Computed values

HSE06+D3 run on orthorhombic SnAg2SeS2 [Cmc2_1, no. 36] finished: calculated band gap Eg = 1.15 eV
r2SCAN run on tetragonal ZrBaN2 [P4/nmm, no. 129] finished: calculated band gap Eg = 1.46 eV [measured: band gap = 1.97 eV (polycrystal, optical absorption edge)]
r2SCAN+U+rVV10 run on triclinic Mn3Se4O12 [P-1, no. 2] finished: calculated band gap Eg = 0.71 eV
HSE06 run on K2PdSe2 [Immm] finished: calculated band gap Eg = 1.66 eV